Simulation summary

1. BaCu2GaS4 (#121): optB88-vdW electronic DOS in a window of about ±0.4 eV centered on the Fermi energy 0.429 states/eV per atom
2. GeSe2Sn (#14): rVV10 electron effective mass 0.26 m0
3. CoFe2Pd3(110) (#123), 3.7 Å film: BLYP+SOC (remark: doubtful: it includes the strain energy of another functional's geometry) E_surf 1.16 J m⁻²
4. Cd2Cu3Si (#194): hybrid DFT (HSE06) (remark: doubtful) electronic DOS in a window of about ±0.4 eV centered on the Fermi energy 0.170 states/eV per atom
5. ZrRh5Al4 (P4/mmm), (110) surface, 8.4 Å film: vdW-DF3-opt1 electronic DOS in a window of about ±0.2 eV centered on the Fermi energy 0.558 states/eV per atom
6. Ba2BiO6Ta (#12), Ge substitutional on Ta (GeTa), 1 in 4: DFT (r2SCAN) calculated largest spacing between adjacent energy levels near the Fermi level 2.309 eV, calculated occupied-unoccupied gap 0.000 eV; vs lab value: Ba2BiO6Ta (R-3): band gap = 3.2 eV (film, 40 nm, optical absorption)
7. Sr4Ag (Pm-3m), neutral N interstitial, 35-atom cell: optB88-vdW electronic DOS in a window of about ±0.4 eV centered on the Fermi energy 0.861 states/eV per atom
8. magnesium orthosilicate(010) (#70), 11.6 Å film: hybrid DFT (HSE06) calculated minimum direct band gap 5.452 eV; vs lab value: bulk Mg2SiO4 (forsterite, Pnma): band gap = 8.8 eV
9. AuGa4La2Rh3 (#115), neutral La vacancy (VLa), 30-atom cell, from the pure elements: DFT (r2SCAN) ΔE_f 3.97 eV
10. Ba3CaRh2O9 (P-3m1), Ni substituting for Rh, 1 in 4: HSEsol electronic DOS in a window of about ±0.4 eV centered on the Fermi energy 0.106 states/eV per atom, spin polarisation in the vicinity of the Fermi level -99.97 %, net magnetic moment of the simulation cell (spin only) 7 μB, largest local magnetic moment (spin contribution) 1.365 μB
11. Ti2TaB6 (P6/mmm): r2SCAN+SOC electronic DOS in a window of about ±0.4 eV centered on the Fermi energy 0.215 states/eV per atom
12. Ge3Sn(001) (#63), 4.2 Å film, hydrogen-capped: DFT (PBEsol) E_vac − E_CBM 3.27 eV
13. MgSe2Zn(010) (#26), 14.2 Å film: WC (remark: doubtful: it includes the strain energy of another functional's geometry) E_surf 0.48 J m⁻²
14. C4OTi5(001) (#71), 15.2 Å film: DFT (r2SCAN) mean nearest-neighbour distance 2.077 Å, separation of the film's two opposite outermost atomic planes 13.65 Å, shortest interatomic distance 1.997 Å
15. Ga5IrZr3(10-10) (#189), 23.0 Å film: BEEF-vdW workfunction 3.76 eV
16. Ga5N4P (R3m), neutral Ga interstitial, 30-atom cell, from the pure elements: r2SCAN+D4+SOC ΔE_f 4.56 eV